DFT results

Mg2 S1 Te1 [Cm, #8] | DD-RSH-CAM | theoretical E_gap: 3.3 eV
C1 Ge1 Si6(11-20) surface [R3m, #160], 9.2 Å thick film | r2SCAN+SOC | theoretical E_gap: 0.0 eV
Ir8 Mg1(110) surface [I4/mmm, #139], 11.5 Å thick film | PBEsol | theoretical E_gap: 0.0 eV
Fe1 Ir2 Rh1(110) surface [Pmm2, #25], 6.5 Å thick film | HSE06 (remark: not the ground state) | theoretical E_gap: 0.0 eV
Pd5 Rh1(010) surface [Cmmm, #65], 11.6 Å thick film | SG4 | theoretical E_gap: 0.0 eV
orthorhombic Mo2C(110) surface, 7.4 Å thick film | HSE06 | theoretical E_gap: 0.0 eV; vs expt.: bulk Mo2C (Pbcn): band gap = 0 eV (a metal, no gap)
Pt1 Se1 Te1 [P-3m1, #164] | LDA | theoretical E_gap: 0.0 eV
S1 Sn5 Te4(11-20) surface [R-3m, #166], 4.4 Å thick film | HSE06 | theoretical E_gap: 1.4 eV
Ni2 Pd1 Sn4 [C2/m, #12] | PBEsol | theoretical E_gap: 0.0 eV
Ir1 Pt2 Rh1 Sc2 Zn2 [P-4m2, #115] | r²SCAN | theoretical E_gap: 0.0 eV
Ba3 O1 Si1(001) surface [Pnma, #62], 11.1 Å thick film | HISS | theoretical E_gap: 0.3 eV; vs expt.: bulk Ba3 O1 Si1 (orthorhombic inverse perovskite, Pnma): band gap = 0.62 eV (ceramic, 300 K, diffuse reflectance)
HfTiSi [Pnma], (010) surface, 9.1 Å film | MGGAC | theoretical E_gap: 0.0 eV
Nb1 O4 W1(110) surface [I41md, #109], 4.9 Å thick film | r2SCAN+rVV10 | theoretical E_gap: 0.0 eV
Mg1 Mn1 O6 Sc2(11-20) surface [R-3, #148], 5.3 Å thick film | HSE06 | theoretical E_gap: 2.9 eV
B1 Bi1 S4 Sr1 [C2/m, #12] | TASK | theoretical E_gap: 2.6 eV
Co1 Ga1 Mn1 Pt1(110) surface [F-43m, #216], 8.4 Å thick film | LDA | theoretical E_gap: 0.0 eV
Ba2SeTe [P4/mmm] | GLLB-SC | theoretical E_gap: 3.5 eV
Ag1 Cu1 In2 S4 [I-42m, #121] | HSE06 | theoretical E_gap: 1.1 eV
Ag2 Hg1 I4(101) surface [I-42m, #121], 22.6 Å thick film | PBEsol | theoretical E_gap: 1.3 eV; vs expt.: Ag2 Hg1 I4 (I-4): band gap = 2.45 eV (nanostructure, diffuse reflectance)
Ga2Te5 [C2/m], sheet, 2 layers | HSE06+D3 | theoretical E_gap: 1.3 eV; vs expt.: Ga2Te5 (I4/m): smallest direct gap = 1.36 eV (film, optical absorption corrected for scattering)
F4 Tl2 Zn1 [I4/mmm, #139] | HISS | theoretical E_gap: 5.3 eV
C2 Hf1 P2 Zr5 [Amm2, #38] | r²SCAN | theoretical E_gap: 0.0 eV
N1 Zn1 Zr2(100) surface [Cmcm, #63], 4.9 Å thick film | HISS | theoretical E_gap: 0.0 eV
Hf1 Mg1 Zn1 [P4/nmm, #129] | HSE06 | theoretical E_gap: 0.0 eV